Simulation summary

Compound & Space group & System & experimental value & Theory & Remark & Result \\
\hline
WS2 & No. 194 & biaxially strained by -1% in the (0001) plane & - & LDA & - & energy relative to the unstrained cell 3.492 meV/atom; mean in-plane stress, positive in tension -3.267 GPa \\
InBAsP & No. 31 & - & - & PET-OMat-S (machine-learned potential) & - & volume 19.3 Å³ per atom \\
FeTeO4 & Cmmm & - & - & PBEsol & not the ground state & net magnetic moment 0.70 μB per atom \\
ordered Hf0.75Zr0.25O2 & No. 111 & biaxially strained by -2.25% in the (001) plane & - & HSE06@PBE & - & calculated smallest direct gap 6.561 eV \\
MoPd2NiGe2 & No. 115 & biaxially strained by -1.6% in the (100) plane & - & MACE-MPA-0 (machine-learned potential) & - & volume 14.9 Å³ per atom \\
Mg6CdZnO8 & No. 12 & +1.5% [100] uniaxial strain & - & vdW-DF & - & mean electron effective mass 0.33 electron masses \\
NbC & No. 225 & cell parameters taken from HfC & - & LDA & - & density of states within about 0.2 eV of the Fermi level 0.426 states/eV per atom; mean Fermi velocity 7.229 10⁵ m/s \\
InAg4Cd2Sn & No. 166 & - & - & PBE & - & density 8.924 g/cm³; mean distance to the nearest neighbour 2.936 Å; lattice constant a 4.922 Å; lattice constant c 23.68 Å; mean distance from the In site to its 8 nearest neighbours 2.980 Å \\
MoSSe & - & 2D form & - & HSEsol & doubtful & ionization potential 6.52 eV \\
AlNb2Mo3Co7 & R3m & - & - & SevenNet-l3i5 (machine-learned potential) & - & bulk modulus 248 GPa \\
KGdCr2O6 & No. 123 & - & - & SCAN & - & net magnetic moment 1.10 μB per atom \\
Na2O & No. 225 & uniaxial ε_[111] = +2.4%, ε⊥ = 0 & unstrained Na2O (Fm-3m): static permittivity 15 (at 450 MHz) & LDA & - & static dielectric constant 7.0 \\
TiIn & No. 166 & - & - & PBE & - & density 6.715 g/cm³; mean distance to the nearest neighbour 3.009 Å; lattice constant a 3.098 Å; lattice constant c 14.52 Å; mean distance from the In site to its 12 nearest neighbours 3.054 Å \\
WMoN2 & P-3m1 & +2.25% shear strain between [1-100] and [0001] & - & PBE & - & density of states within about 0.2 eV of the Fermi level 0.434 states/eV per atom; mean Fermi velocity 7.386 10⁵ m/s \\
mullite-type Bi2Al4O9 & - & - & volume 11.91 Å³/atom (diffraction) & PBE & - & volume 12.4 Å³ per atom \\
ScVC2 & No. 166 & under biaxial strain of +2.4% in the (10-10) plane, other dimensions fixed & - & PBE & - & density of states within about 0.2 eV of the Fermi level 0.232 states/eV per atom; mean Fermi velocity 4.065 10⁵ m/s; energy relative to the unstrained cell 18.68 meV/atom; mean in-plane stress, positive in tension 11.76 GPa \\